DFT results

LiN3 in R-3m by BLYP+D3(BJ) (remark: doubtful: the cell is unstable against strain in DFT) -> elastic stiffness c11 70.00 GPa, elastic stiffness c12 21.49 GPa, elastic stiffness c13 25.88 GPa, elastic stiffness c33 210.2 GPa, elastic stiffness c44 -1.08 GPa
AlZnCuAu in P4mm by PBEsol -> density of states within about 0.2 eV of the Fermi energy 0.247 states/eV per atom, avg. Fermi velocity vF 9.817 10⁵ m/s, modulus of rigidity (Hill average) 32.39 GPa, Young's modulus (Voigt–Reuss–Hill average) 89.92 GPa, elastic stiffness c11 137.3 GPa, elastic stiffness c12 125.5 GPa
AlPtTa in F-43m by PET-OMat-S (machine-learned potential) -> modulus of rigidity (Hill average) 68.24 GPa, Young's modulus (Voigt–Reuss–Hill average) 179.9 GPa, elastic stiffness c11 242.0 GPa, elastic stiffness c12 126.1 GPa, elastic stiffness c44 76.09 GPa, Poisson's ratio (Voigt–Reuss–Hill average) 0.318
Nb5Zr2 in R-3m by SevenNet-l3i5 (machine-learned potential) (remark: doubtful: it relaxed to a cell whose proportions differ from the given one's by over 8%) -> modulus of rigidity (Hill average) 26.74 GPa, Young's modulus (Voigt–Reuss–Hill average) 75.21 GPa, elastic stiffness c11 152.6 GPa, elastic stiffness c12 114.5 GPa, elastic stiffness c13 117.0 GPa, elastic stiffness c33 227.2 GPa
AlBAs2 in R3m by PBEsol (remark: without LO-TO splitting) -> highest optical phonon frequency at Γ 631 cm⁻¹
Hg6S5Se in P3m1 by PBEsol -> incompressibility 58 GPa
CrRbF6 in R-3, -3.6% isotropic strain within the (0001) plane by HSEsol -> computed band gap 2.77 eV
CrRh in Pmma, at 6 GPa by LDA -> density of states within about 0.2 eV of the Fermi energy 0.994 states/eV per atom, avg. Fermi velocity vF 3.542 10⁵ m/s
SrLa2SnO6 in R3 by HSE06 -> computed lowest direct band-gap energy E_dir 5.444 eV
AlBiO2S in P4mm by AFQMC -> cohesive energy (E_coh) 4.793 eV per atom
AlB2-type ZrB2 in P6/mmm by r2SCAN -> volume per atom 10.3 Å³/atom; vs lab value: volume = 10.18 Å³/atom (diffraction)
RhCuMo2 in I4/mmm, lattice parameters set to Mo2IrRh values by r2SCAN -> density of states within about 0.2 eV of the Fermi energy 1.215 states/eV per atom, avg. Fermi velocity vF 2.994 10⁵ m/s, Drude plasma energy ħω_p averaged over directions 5.633 eV, Drude plasma frequency for light polarized in the basal plane 5.905 eV, Drude plasma frequency for light polarized along c 5.045 eV, orientationally averaged ρλ figure of merit 7.324 10⁻¹⁶ Ω m²
ZnHgSe2 in Pmc21 by PET-OMat-S (machine-learned potential) -> formation energy from the elements -0.44 eV per atom
AgC2N3 in Pnma, +2% isotropic strain within the (001) plane by HLE17 -> computed band gap 4.64 eV
Tl2MoNaF6 in Fm-3m, -1% isotropic strain within the (111) plane by PBEsol -> net magnetic moment μ 0.30 μB per atom
wurtzite CdTe, +1.5% isotropic strain within the (11-20) plane by r2SCAN -> unit-cell parameter a 4.668 Å, unit-cell parameter c 7.711 Å, D_calc 5.560 g cm⁻³, mean nearest-neighbour (NN) spacing 2.849 Å, smallest first-neighbour distance of cadmium 2.849 Å, maximum distance from Cd to its first-shell neighbors 2.866 Å; vs lab value: unstrained CdTe (hexagonal, P63mc): a = 4.57, c = 7.47 Å; unstrained CdTe (wurtzite, P63mc): density = 5.9 g/cm³ (300 K)
Nb2AlN in P63/mmc by PBEsol -> incompressibility 207 GPa
Au2Ga2Se3Te in C2 by LDA (remark: doubtful: it includes the strain energy of another functional's geometry) -> formation energy from the elements -0.23 eV per atom
Si3Ge2Sn in I-4m2, -1.2% uniaxial strain along [001] by LDA (remark: doubtful: the gap is so narrow that the bands may be crossed or inverted) -> computed lowest direct band-gap energy E_dir 0.083 eV
AlGaInP3 in Cc by LDA (remark: doubtful) -> electron band mass 0.35 m0
Mo3Rh in Fm-3m by r2SCAN -> density of states within about 0.2 eV of the Fermi energy 1.827 states/eV per atom, avg. Fermi velocity vF 2.568 10⁵ m/s, Drude plasma energy ħω_p averaged over directions 5.696 eV, orientationally averaged ρλ figure of merit 5.223 10⁻¹⁶ Ω m²
CdMgSSe in R3m, -1.5% isotropic strain within the (0001) plane by PBEsol+D3 -> volume per atom 24.2 Å³/atom
MnNbVO6 in P1, on the lattice of CuNbVO6 by PBEsol (remark: without LO-TO splitting) -> highest optical phonon frequency at Γ 840 cm⁻¹
V2ZnO6 in C2, -0.75% isotropic strain within the (100) plane by PBEsol -> ΔE vs. the undeformed cell 0.626 meV atom⁻¹